{"compound": "TaNb2PO10", "space_group": "Pm", "method": "DFT (r2SCAN)", "E_form [eV per atom]": -2.6}
{"compound": "MoSeTe", "space_group": "P-6m2", "method": "TPSS", "remark": "doubtful", "me* [m_0]": 0.70}
{"compound": "GeSiN2O", "space_group": "Cm", "method": "DFT (PBE)", "mean atomic volume [Å^3/atom]": 13}
{"compound": "ordered Hg0.25Zn0.75Se0.25S0.25Te0.5", "space_group": "Cm", "method": "Stillinger-Weber (force field)", "softest optical mode frequency at q = 0 (negative if unstable) [1/cm]": 77.27}
{"compound": "Zn3InAlO6", "space_group": "R3m", "system": "-2% equibiaxial strain in (0001)", "method": "DFT (r2SCAN)", "theoretical smallest direct gap [eV]": 1.692}
{"compound": "CuGaAsBr", "space_group": "I212121", "method": "MACE-MPA-0 (machine-learned potential)", "mean atomic volume [Å^3/atom]": 25}
{"compound": "ordered Hf0.5Zr0.25Ti0.25O2", "space_group": "P-4m2", "method": "WC", "remark": "doubtful", "hole effective mass (harmonic mean over directions) [m_0]": 1.213}
{"compound": "2H-Si0.5Ge0.5", "system": "-1.6% equibiaxial strain in (0001)", "method": "HSE06@PBE", "theoretical energy band gap [eV]": 0.9, "expt.": "Si0.5Ge0.5 (alloy, amorphous): optical gap 1.45 eV (film, hydrogenated a-Si,Ge:H, about 50 at.% Ge, glow discharge, Tauc plot)"}
{"compound": "face-centered cubic cobalt", "system": "uniaxial strain ∥ [111]: +0.5%", "method": "DFT (PBE)", "mean atomic volume [Å^3/atom]": 11, "expt.": "unstrained Co (Fm-3m): volume 11.13 Å³/atom (diffraction)"}
{"compound": "Al2B2N3Sb", "space_group": "Pmm2", "method": "PBE+D3", "DOS within ~0.2 eV of EF [states/eV per atom]": 0.098}
{"compound": "Cd3Mg3S5Se", "space_group": "P3m1", "method": "DFT (LDA)", "theoretical energy band gap [eV]": 1.5}
{"compound": "MnZnS2", "space_group": "Cm", "system": "-0.75% equibiaxial strain in (001)", "method": "DFT (PBE)", "highest spin moment of any atom [μB]": 4.116}
{"compound": "ordered W0.75Mo0.25Ge0.25Si1.75", "space_group": "Imm2", "system": "+2.4% equibiaxial strain in (001)", "method": "PET-OMat-S (machine-learned potential)", "mean atomic volume [Å^3/atom]": 14}
{"compound": "Sn4SeS3", "space_group": "Pm-3m", "method": "DFT (PBEsol)", "mean atomic volume [Å^3/atom]": 24}
{"compound": "TiSn3S7Se", "space_group": "P3m1", "system": "uniaxial strain ∥ [1-100]: -2.4%", "method": "PBE+D3(BJ)", "cell parameter a [angstrom]": 3.558, "unit cell dimension c [angstrom]": 23.47, "crystallographic density Dx [g/cm^3]": 4.497, "mean distance to the closest neighbouring atom [angstrom]": 2.524, "shortest S nearest-neighbour distance [angstrom]": 2.403, "longest S–neighbour distance in the first coordination sphere [angstrom]": 2.571}
{"compound": "sudburyite (palladium antimonide)", "system": "initially P63/mmc", "method": "RPBE", "E_form [eV per atom]": -0.4}
{"compound": "ScCrH2", "space_group": "Pmmm", "system": "uniaxial strain ∥ [001]: +2%", "method": "DFT (PBEsol)", "DOS within ~0.2 eV of EF [states/eV per atom]": 0.457, "mean Fermi speed [10⁵ m/s]": 3.077, "near-EF spin polarization [%]": -9.65, "highest spin moment of any atom [μB]": 1.725, "strain energy [meV per atom]": 1.452, "uniaxial stress (+ tensile, − compressive) [GPa]": 1.992}
{"compound": "ordered SrHf0.5Ti0.5O3", "space_group": "Pmm2", "system": "+3% equibiaxial strain in (001)", "method": "SCAN", "me* [m_0]": 1.07}
{"compound": "Ag3Cu5O4", "space_group": "C2", "method": "DFT (r2SCAN)", "E_form [eV per atom]": -0.4}
{"compound": "CoNiGeSi", "space_group": "Pmmm", "system": "external pressure of 9 GPa", "method": "DFT (PBEsol)", "cell parameter a [angstrom]": 2.780, "unit-cell edge length b [angstrom]": 3.978, "unit cell dimension c [angstrom]": 3.982, "crystallographic density Dx [g/cm^3]": 8.235, "mean distance to the closest neighbouring atom [angstrom]": 2.426, "shortest Ge nearest-neighbour distance [angstrom]": 2.426}
{"compound": "ordered Mg0.5Zn0.5O", "space_group": "R-3m", "method": "DFT (r2SCAN)", "softest optical mode frequency at q = 0 (negative if unstable) [1/cm]": 167.2, "relative permittivity εr (electronic contribution, averaged over directions)": 3.708}
{"compound": "Cd5Al3", "space_group": "Amm2", "method": "DFT (LDA)", "DOS within ~0.2 eV of EF [states/eV per atom]": 0.365}
{"compound": "TlGaSeTe", "space_group": "C2", "method": "rSCAN", "me* [m_0]": 0.23}
{"compound": "K3Cl2Br", "space_group": "I4/mmm", "system": "+1% uniaxial strain along [110]", "method": "DFT (PBEsol)", "cell parameter a [angstrom]": 4.520, "unit cell dimension c [angstrom]": 19.02, "crystallographic density Dx [g/cm^3]": 2.292, "mean distance to the closest neighbouring atom [angstrom]": 3.126, "shortest Cl nearest-neighbour distance [angstrom]": 3.101, "longest Cl–neighbour distance in the first coordination sphere [angstrom]": 3.214}